| crystal | space group | system | method | remark | result | measured |
|---|---|---|---|---|---|---|
| Li2GeSe3 | Imm2 | - | HSE06 | - | lattice constant a 3.908 Å; lattice constant b 12.12 Å; lattice constant c 5.978 Å; density 3.794 g/cm³; mean distance to the nearest neighbour 2.394 Å | - |
| hydrogen | No. 139 | under 1 GPa | MACE-MPA-0+D3(BJ) (machine-learned potential) | - | volume 9.5 Å³/atom | - |
| Cs4Au2PAs | Amm2 | - | HSE06 | - | calculated band gap 1.35 eV | - |
| Ni3W | No. 139 | - | PBEsol | - | volume 11.5 Å³/atom | - |
| delafossite cuprous aluminate | No. 166 | - | r²SCAN-L | - | volume 10.0 Å³/atom | volume = 10.04 Å³/atom (diffraction) |
| IrPdCuGa | F-43m | - | r2SCAN | without LO-TO splitting | highest zone-center phonon frequency 212 cm-1 | - |
| AuBaLaO4 | No. 107 | at the lattice parameters of BaLaCuO4 | r2SCAN | without LO-TO splitting | highest zone-center phonon frequency 825 cm-1 | - |
| CGe2Si2Ta | No. 44 | - | r2SCAN | without LO-TO splitting | highest zone-center phonon frequency 817 cm-1 | - |
| NiCuSb2 | P-3m1 | - | CHGNet 0.3.0 (machine-learned potential) | - | volume 18.5 Å³/atom | volume = 18.26 Å³/atom (diffraction) |
| AlCHf2 | No. 166 | - | PET-OMat-S (machine-learned potential) | - | volume 16.7 Å³/atom | - |
| Si6TaW2 | No. 69 | - | r2SCAN | - | density of states within about 0.2 eV of the Fermi level 0.245 states/eV per atom | - |
| Ga5InP6 | No. 25 | - | TASK | - | calculated band gap 2.26 eV | - |
| S5SeZn6 | No. 25 | - | PET-MAD-S 1.6 (machine-learned potential) | - | volume 20.1 Å³/atom | - |
| CoCu2Pd2 | P3m1 | at 16 GPa | r2SCAN | - | net magnetic moment 0.47 μB/atom | - |
| BeSe2Te2Zn3 | No. 25 | - | PBEsol | - | transverse speed of sound in a polycrystal 2.321 km/s; elastic Debye temperature 268.8 K | - |
| Y3ScO | Pm-3m | - | PET-OMAD-S (machine-learned potential) | - | bulk modulus 68 GPa | - |